Simulation summary

Crystal, Symmetry, Case, Method, Remark, Theoretical band-gap energy [eV], measured
Bi2OS2, #72, -, HSE06, -, 2.09, "Bi2OS2 (tetragonal layered, CeOBiS2 type, P4/nmm): band gap = 0.99 eV (powder, diffuse reflectance)"
CsPbIrH6, P3m1, -, PBEsol+SOC, -, 1.81, -
Ga3AlSb4, Pm, -, PBE0, -, 1.40, -
MgTi2Rh, P4mm, at 6 GPa, PBEsol, -, 0.00, -
SrVF6, #166, -1% biaxial strain in the (11-20) plane, HSE06, "doubtful: the cells may differ in a second way, such as a distortion that only some of them made, so their differences needn't come from the stated change", 3.23, -
chalcopyrite AgAlS2, -, "+2.4% biaxial strain in the (001) plane, other dimensions held", HSE06, -, 3.00, "unstrained AgAlS2 (chalcopyrite, I-42d): band gap = 3.13 eV"
Ti3MoAl4, C2/m, -, HISS, -, 0.00, -
AlBP2, P3m1, -1% uniaxial strain along [11-20], SCAN0, -, 1.92, -
K3GeSe3, #12, -2.4% biaxial strain in the (010) plane, HSE06, -, 2.89, -
La5AgS8, I-4, -, HSE06, -, 2.46, -
Hg4STe3, P3m1, -, r²SCAN, -, 0.00, -
CaTl2Cl4, C2/m, -, HSE06, -, 4.46, -
NbTi3Si2Ge2, #6, -, rMS-RPBEl, -, 0.00, -
ScPt2Zn, I4/mmm, -0.75% uniaxial strain along [100], HISS, -, 0.00, -
TiSn3S3Se5, P3m1, -, HSE06, -, 1.02, -
K2TaRuO6, #225, -, HSE06, "doubtful: the cells may be in different spin or electronic states, so their differences needn't come from the stated change", 1.07, -
CaGeIn4S8, #160, -, r²SCAN, -, 0.00, -
RbAgSi2, P4/mmm, -, HSE06, -, 1.09, -
CsRb2KF4, Imm2, on the lattice of CsRb2AgF4, PBE0, -, 7.53, -
GaAl2N3, P63mc, at 12 GPa, HSE06, -, 5.02, "GaAl2N3 (alloy, P63mc): band gap = 4.87 eV (film, optical transmittance and reflectance)"
Zr2O, #164, -, r²SCAN, -, 0.00, -
Ta5ZrCN2, P3m1, -, r²SCAN, -, 0.00, -
K2RbPS4, #121, -, DD-RSH-CAM, -, 5.34, -
Au4H4Se3S, #8, -, evGW0@r2SCAN, -, 2.66, -
SnSi2Ge3, #156, -1% biaxial strain in the (0001) plane, MS0, doubtful: so small a gap may close between the k-points, 0.06, -
Ba2CdO3, #15, -, HSE06, -, 3.48, -
AuIn, P21/m, -, HSE06, -, 0.00, "AuIn (phase not stated): band gap = 0 eV (a metal, no gap)"
InAl3BAs5, #160, -, HSE06, -, 0.26, -
SrMo2Si2C, #123, -, vdW-DF3-opt1, -, 0.00, -
ZrSe2S6, #12, -, HSE06+D3(BJ), -, 1.28, -
LiHS, #40, -, PBE0, -, 5.39, -
Hg2Pb2AsP2Sb, #5, on the lattice of Cd2Pb2AsP2Sb, HSE03, -, 0.00, -